DFT results

Compound, Symmetry, System, Method, Remark, Result, measured
CuSCN, P63mc, "(21-30) surface, ending in CuSCN over CuSCN, from the bulk band edges", HSE06, -, ionization potential 5.80 eV, "CuSCN (P63mc): ionisation energy 5.67 eV (film, UPS)"
O4PtV, "I4_1md, No. 109", "(100) slab, outermost layer O, subsurface PtVO2", r²SCAN, -, azimuthally averaged tensile surface stress 2.4 N/m, -
Ag2GeO3, "P2_12_12_1, No. 19", Ga substituting for Ge, r2SCAN with HSE06 band edges, further charges may be stable, zero-phonon transition energy for electron capture by the q = 0 defect 0.72 eV; lattice relaxation energy for electron capture by the 0 charge state 0.46 eV; mean phonon energy of the q → q − 1 electron-capture transition with q = 0 47 meV; lower bound on the electron–phonon coupling strength (Huang–Rhys S) for electron capture at defect charge 0 9.8; classical energy barrier to non-radiative electron capture by the defect in charge state 0 0.04 eV, -
rocksalt CdO, -, H interstitial, r2SCAN with HSE06 band edges, -, trap level E_t − E_v (+1/0) 0.89 eV; trap depth E_c − E_t (+1/0) 0.01 eV, -
CaP2Sr2, "Ibam, No. 72", Eu substituting for Ca, r2SCAN+rVV10 with HSE06 band edges, -, trap level E_t − E_v (+1/0) 0.38 eV; trap depth E_c − E_t (+1/0) 1.58 eV, -
BiMg2O6P, "Pnma, No. 62", Ho substituting for Bi, r2SCAN with HSE06 band edges, -, "zero-phonon transition energy for electron capture by the q = +1 defect 4.06 eV; lattice relaxation energy for electron capture by the +1 charge state 1.06 eV; mean phonon energy of the q → q − 1 electron-capture transition with q = +1 55 meV; lower bound on the electron–phonon coupling strength (Huang–Rhys S) for electron capture at defect charge +1 19.5; classical energy barrier to non-radiative electron capture by the defect in charge state +1 2.11 eV; E_em (radiative e⁻ capture, initial charge +1) 3.00 eV", -
rocksalt OSr, -, Schottky defect, r²SCAN, not checked against measurements, "defect formation energy (components far apart, each fully charged) 5.03 eV", -
Ge, -, S-P pair (S(Ge)–P(Ge)), HSE06, -, "E_b ((P(Ge)-S(Ge))^{•} formed from P(Ge)^{•} + S(Ge)^{×}, positive means attraction) 1.02 eV", -